formula	space group	case	method	remark	result	experimental value
potassium metagallate	P-3m1	-	hybrid DFT (HSE06)	-	computed energy band gap 5.0 eV	-
Zr2SnPtSe8	P3m1	+2% biaxial strain in the (0001) plane	HSE06+D3(BJ)	-	computed energy band gap 0.2 eV	-
CrGa	P213	-	DFT (r2SCAN)	not the ground state; doubtful	frequency of the lowest Γ-point optical mode (negative values denote imaginary frequencies) -46.41 cm-1	-
Cu2ZnSnS3Se	P1	-	DFT (r2SCAN)	-	frequency of the lowest Γ-point optical mode (negative values denote imaginary frequencies) 70.43 cm-1	-
ScNaSe2	R3m	-	optB88-vdW	doubtful: it includes the strain energy of another functional's geometry	formation enthalpy -1.7 eV per atom	-
RuAl2	Cmcm	-	DFT (LDA)	-	computed energy band gap 0.0 eV	RuAl2 (Fddd): band gap = 0.3 eV (polycrystal, 95% dense, Arrhenius fit of resistivity above 500 K)
ScAsS4	P-1	-	r2SCAN+D3(BJ)	-	electron effective mass m* 1.00 m_e	-
polar orthorhombic zirconia	-	-0.5% biaxial strain in the (010) plane	hybrid DFT (HSE06)	-	computed minimum direct band gap 5.660 eV	unstrained ZrO2 (monoclinic, P21/c): smallest direct gap = 5.3 eV (electron energy loss spectroscopy)
cinnabar-type mercury selenide	P3_221	+3% biaxial strain in the (11-20) plane, other dimensions held	r2SCAN+D3(BJ)	-	computed minimum direct band gap 1.342 eV	unstrained HgSe (F-43m): band gap = 0.0 eV (zero-gap material)
Ti3NbCu2	P4/mmm	on the lattice of Ti3NbPd2	BEEF-vdW	-	computed energy band gap 0.0 eV	-
Ta3NbC2N2	Pmm2	-	rVV10	-	DOS within ~0.2 eV of EF 0.562 states/eV per atom	-
HfTiCu	I4mm	+3% uniaxial strain along [100]	DFT (r2SCAN)	-	lattice parameter c 10.65 angstrom; volumetric mass density 9.429 g/cm3; ⟨dNN⟩ 2.731 angstrom; shortest Ti–X distance (X in the first shell) 2.663 angstrom; longest Ti bond length in the first coordination shell 3.365 angstrom; average strain perpendicular to the loading direction -0.970 %	-
Zr3SiS	Cmcm	-	DFT-PBEsol	-	formation enthalpy -1.2 eV per atom	-
hexagonal antiperovskite Ba3NBi	-	-	optPBE-vdW	-	formation enthalpy -1.0 eV per atom	-
CeLiGe	P6_3/mmc	-	hybrid DFT (HSE06)	doubtful: the run may have ended in a false, metastable or unconverged electronic or spin state	volume per atom 21 A^3/atom	-
AgAlS2	P3m1	-	hybrid DFT (HSE06)	-	computed minimum direct band gap 2.958 eV	AgAlS2 (I-42d): band gap = 3.19 eV (single crystal, 300 K, thermoreflectance)
ordered Si0.5Ge0.5	P-4m2	-	MACE-MPA-0 (machine-learned potential)	-	volume per atom 22 A^3/atom	-
niobium arsenide	I4_1md	-2.4% biaxial strain in the (100) plane	DFT-PBEsol	without LO-TO splitting	maximum zone-center phonon frequency (no LO-TO splitting) 284 cm-1	unstrained NbAs (body-centred tetragonal, non-centrosymmetric (C4v), I41md): highest zone-centre phonon = 275 cm⁻¹ (single crystal, 300 K, Raman spectroscopy)
BaAu2SnSe4	I222	-	DFT (r2SCAN)	-	volumetric mass density 6.727 g/cm3; ⟨dNN⟩ 2.584 angstrom; a 6.850 angstrom; lattice constant b 8.213 angstrom; lattice parameter c 8.476 angstrom; Se-site bond length averaged over the 2 nearest neighbours 2.506 angstrom	-
Li2PbGeTe4	I-42m	-	PET-OMat-S (machine-learned potential)	-	frequency of the lowest Γ-point optical mode (negative values denote imaginary frequencies) -40.63 cm-1	-
ordered CdSe0.5Te0.5	Pmmn	-	DFT-PBEsol	-	volume per atom 25 A^3/atom	-
FrCsAt2	P4/mmm	-	hybrid DFT (HSE06)	-	volume per atom 54 A^3/atom	-
Y2Au2Ga	Cmmm	-	MACE-MPA-0 (machine-learned potential)	without LO-TO splitting	maximum zone-center phonon frequency (no LO-TO splitting) 161 cm-1	-
Zn6HfO8	Fm-3m	-	optPBE-vdW	without LO-TO splitting	maximum zone-center phonon frequency (no LO-TO splitting) 622 cm-1	-